LuB12 (Fm-3m): theory against experiment

### Highest zone-center phonon (calculated without LO-TO splitting)
| source | value | notes |
|---|---|---|
| expt. | 1060 cm⁻¹ | single crystal, Raman scattering |
| PET-OMat-S (machine-learned potential) | 1047 cm⁻¹ | calculated |

### Lattice constant a
| source | value | notes |
|---|---|---|
| expt. | 7.463 Å | UB12 type |
| expt. | 7.461 Å | UB12 type, 78 K |
| expt. | 7.464 Å | UB12 type |
| GGA-PBEsol | 7.415 Å | calculated |
| r²SCAN | 7.442 Å | calculated |

### Debye temperature
| source | value | notes |
|---|---|---|
| expt. | 830 K | diffraction, x-ray |
| expt. | 1250 K | - |
| expt. | 856 K | - |
| r²SCAN | 1071 K | calculated |